G₀W₀@r2SCAN gives O18Ra2Ta4Ti3 (#14) (start: r²SCAN) a lowest direct r2SCAN+G0W0 bandgap of 4.95 eV and a difference between the direct and fundamental band gaps (G0W0 from r2SCAN) of 0.06 eV. G₀W₀@r2SCAN predicts that O6SnTi2 (#162) (start: r²SCAN) has a lowest direct r2SCAN+G0W0 bandgap of 4.18 eV and a difference between the direct and fundamental band gaps (G0W0 from r2SCAN) of 0.49 eV. G₀W₀@r2SCAN predicts that weberite O7Sb2Sr2 (start: r²SCAN) has a lowest direct r2SCAN+G0W0 bandgap of 4.36 eV and a difference between the direct and fundamental band gaps (G0W0 from r2SCAN) of 0.31 eV. G₀W₀@r2SCAN gives ordered Mg0.5Zn0.5O (#156) (start: r²SCAN) a lowest direct r2SCAN+G0W0 bandgap of 4.28 eV and a difference between the direct and fundamental band gaps (G0W0 from r2SCAN) of 0.00 eV. In experiments on Mg0.5Zn0.5O (alloy, P63mc), the band gap is 4.5 eV (film). G₀W₀@r2SCAN predicts that Al5La3O12 garnet (start: r²SCAN) has a lowest direct r2SCAN+G0W0 bandgap of 6.12 eV and a difference between the direct and fundamental band gaps (G0W0 from r2SCAN) of 0.00 eV. G₀W₀@r2SCAN gives In2O6Sr3 (#139) (start: r²SCAN) a lowest direct r2SCAN+G0W0 bandgap of 3.65 eV and a difference between the direct and fundamental band gaps (G0W0 from r2SCAN) of 0.90 eV. G₀W₀@r2SCAN predicts that Dy2O3 (P-3m1) (start: r²SCAN) (remark: 4f levels left out) has a lowest direct r2SCAN+G0W0 bandgap of 6.47 eV and a difference between the direct and fundamental band gaps (G0W0 from r2SCAN) of 0.09 eV. Measurements on Dy2O3 (Ia-3) find a band gap of 4.9 eV. G₀W₀@r2SCAN predicts that Li2OS2Si (#36) (start: r²SCAN) has a lowest direct r2SCAN+G0W0 bandgap of 5.93 eV and a difference between the direct and fundamental band gaps (G0W0 from r2SCAN) of 0.00 eV. G₀W₀@r2SCAN predicts that Ca2Hf3O8 (C2/m) (start: r²SCAN) has a lowest direct r2SCAN+G0W0 bandgap of 6.79 eV and a difference between the direct and fundamental band gaps (G0W0 from r2SCAN) of 0.15 eV. G₀W₀@r2SCAN predicts that CdZnTe2 (I-42d) (start: r²SCAN) has a lowest direct r2SCAN+G0W0 bandgap of 2.08 eV and a difference between the direct and fundamental band gaps (G0W0 from r2SCAN) of 0.00 eV. G₀W₀@r2SCAN predicts that monoclinic Ga2Se3 (start: r²SCAN) has a lowest direct r2SCAN+G0W0 bandgap of 2.45 eV and a difference between the direct and fundamental band gaps (G0W0 from r2SCAN) of 0.00 eV. In experiments on it, the band gap is 1.98 eV (β, 300 K, electrical). G₀W₀@r2SCAN gives Pb2Bi2Se5 (P-3m1) (start: r²SCAN) a lowest direct r2SCAN+G0W0 bandgap of 0.77 eV and a difference between the direct and fundamental band gaps (G0W0 from r2SCAN) of 0.00 eV. G₀W₀@r2SCAN predicts that Bi3InTe6 (#160) (start: r²SCAN) has a lowest direct r2SCAN+G0W0 bandgap of 0.99 eV and a difference between the direct and fundamental band gaps (G0W0 from r2SCAN) of 0.46 eV. G₀W₀@r2SCAN predicts that BeCd3S4 (#215) (start: r²SCAN) has a lowest direct r2SCAN+G0W0 bandgap of 3.14 eV and a difference between the direct and fundamental band gaps (G0W0 from r2SCAN) of 0.00 eV. G₀W₀@r2SCAN predicts that defect chalcopyrite Ga2S4Zn (start: r²SCAN) has a lowest direct r2SCAN+G0W0 bandgap of 3.98 eV and a difference between the direct and fundamental band gaps (G0W0 from r2SCAN) of 0.00 eV. G₀W₀@r2SCAN gives F6NaRb2Sm (#225) (remark: 4f levels left out) a lowest direct r2SCAN+G0W0 bandgap of 10.88 eV and a difference between the direct and fundamental band gaps (G0W0 from r2SCAN) of 0.00 eV. G₀W₀@r2SCAN gives Ruddlesden–Popper Ba3O7Sn2 (start: r²SCAN) a lowest direct r2SCAN+G0W0 bandgap of 4.39 eV and a difference between the direct and fundamental band gaps (G0W0 from r2SCAN) of 0.33 eV. G₀W₀@r2SCAN predicts that O3Sc2 (#167) (start: r²SCAN) has a lowest direct r2SCAN+G0W0 bandgap of 6.96 eV and a difference between the direct and fundamental band gaps (G0W0 from r2SCAN) of 0.15 eV. In the lab, O3Sc2 (cubic, Ia-3) shows a band gap of 6.0 eV. G₀W₀@r2SCAN gives O6Sc3Y (#11) (start: r²SCAN) a lowest direct r2SCAN+G0W0 bandgap of 4.91 eV and a difference between the direct and fundamental band gaps (G0W0 from r2SCAN) of 0.00 eV. G₀W₀@r2SCAN gives alpha-Ga2O3 (start: r²SCAN) a lowest direct r2SCAN+G0W0 bandgap of 5.51 eV and a difference between the direct and fundamental band gaps (G0W0 from r2SCAN) of 0.27 eV. Experiment gives it a smallest direct gap of 5.32 eV (corundum). G₀W₀@r2SCAN predicts that Cd2P4SiSn (#82) (start: r²SCAN) has a lowest direct r2SCAN+G0W0 bandgap of 1.98 eV and a difference between the direct and fundamental band gaps (G0W0 from r2SCAN) of 0.00 eV. G₀W₀@r2SCAN gives X2-Y2SiO5 (C2/c) (start: r²SCAN) a lowest direct r2SCAN+G0W0 bandgap of 7.32 eV and a difference between the direct and fundamental band gaps (G0W0 from r2SCAN) of 0.02 eV. In the lab, it shows an optical gap of 6.69 eV (8 K). G₀W₀@r2SCAN predicts that In3S6Y (#11) (start: r²SCAN) has a lowest direct r2SCAN+G0W0 bandgap of 2.41 eV and a difference between the direct and fundamental band gaps (G0W0 from r2SCAN) of 0.23 eV. G₀W₀@r2SCAN predicts that CdMg2Te5Zn2 (#119) (start: r²SCAN) has a lowest direct r2SCAN+G0W0 bandgap of 2.70 eV and a difference between the direct and fundamental band gaps (G0W0 from r2SCAN) of 0.00 eV.